DFT results

With PET-OMat-S (machine-learned potential), we obtain for sodium hydrogen selenide (NaHSe) (P2_1/m) an energy of formation of -0.60 eV per atom. When NaHSe (phase not stated) is measured, the formation enthalpy is -0.402 eV/atom (298 K).

With DFT-PBEsol, we obtain for CeZrPd2Sb2 (C2/m) a volume of 21.1 Å³ per atom.

Calculations on Pb2SrS3 (P-3m1) with DFT-r2SCAN yield a bulk modulus of 56 GPa.

Calculations on RhSn2 (Fm-3m) (-2% biaxial strain in the (001) plane) with rev-vdW-DF2 (remark: without LO-TO splitting) yield a top optical phonon of 151 cm⁻¹.

With DFT-PBEsol, we obtain for Mg3Ir2RhSn3 (P-62m) (on the lattice of Mg3Ir2RhGa3) a density of states within about 0.2 eV of the Fermi level of 0.382 states/eV per atom.

With MACE-MPA-0 (machine-learned potential), we obtain for TiCo2Al2 (I4/mmm) (at 6 GPa) (remark: doubtful: it relaxed to a cell whose proportions differ from the given one's by over 8%) a volume of 13.0 Å³ per atom.

With vdW-DF3-opt1, we obtain for Ge2BiSbSe5 (R3m) an energy of formation of -0.25 eV per atom.

With DFT-r2SCAN, we obtain for yttrium oxyorthogermanate (Y2GeO5) (Cmc2_1) (+1% biaxial strain in the (001) plane) an energy relative to the unstrained cell of 1.997 meV/atom and a mean in-plane stress, positive in tension of 2.345 GPa.

Calculations on Sn8PbSi (I-4) with DFT (LDA) yield a bulk modulus of 48 GPa.

Calculations on ZrTiRu2N4 (Pmmm) with DFT-PBEsol yield a bulk modulus of 301 GPa.

Calculations on LuAg2 (I4/mmm) with DFT-PBEsol yield an energy of formation of -0.34 eV per atom.

With MACE-MPA-0 (machine-learned potential), we obtain for Rb2TaCl6 (Fm-3m) a shear modulus (Hill average) of 7.39 GPa, a Young's modulus (Hill average) of 18.73 GPa, an elastic constant C11 of 21.09 GPa, an elastic constant C12 of 9.57 GPa, an elastic constant C44 of 8.73 GPa and a Poisson's ratio (Hill average) of 0.267.

Calculations on W2Al (I4/mcm) with optB88-vdW (remark: without LO-TO splitting) yield a top optical phonon of 517 cm⁻¹.

Calculations on ordered MgSe0.25Te0.75 (I-42m) (+0.8% biaxial strain in the (001) plane) with DFT-r2SCAN yield a static permittivity of 7.3.

Calculations on VCo3Se4 (P-43m) with PET-OMat-S (machine-learned potential) (remark: without LO-TO splitting) yield a top optical phonon of 327 cm⁻¹.

With LAK, we obtain for GaNbO4 (I-4m2) a volume of 12.7 Å³ per atom. Measurements on GaNbO4 (C2) find a volume of 12.59 Å³/atom (diffraction).

Calculations on Ti2TaZn (P4/mmm) with DFT-r2SCAN yield a resistivity times mean free path, ρλ (in the basal plane) of 6.290 10⁻¹⁶ Ω m² and a resistivity times mean free path, ρλ (along c) of 21.09 10⁻¹⁶ Ω m².

With DFT-r2SCAN, we obtain for Ti3Rh (Pm-3n) a density of 6.529 g/cm³, a mean distance to the nearest neighbour of 2.576 Å, a lattice constant a of 5.005 Å and a mean distance from the Ti site to its 14 nearest neighbours of 2.908 Å.

With DFT-HSE06, we obtain for ZrRuNiAl (F-43m) a calculated band gap of 0.00 eV.

With DFT-PBEsol, we obtain for HfTa3Ga4Sb4 (I4mm) an energy of formation of -0.24 eV per atom.

With DFT-PBEsol, we obtain for Rb2CsTcO4 (I-4) a lowest optical phonon at the zone centre (negative if imaginary) of 45.64 cm⁻¹.

Calculations on ordered Mg0.4Hg0.6O (I4/mmm) with MACE-MPA-0 (machine-learned potential) yield a volume of 13.5 Å³ per atom.

With DFT-r2SCAN, we obtain for AgSc2BiSe2 (I-4m2) a highest zone-centre vibration of the computed cell of 273.6 cm⁻¹.

Calculations on Ba2SrF6 (Immm) with PBE0 yield a calculated band gap of 9.49 eV.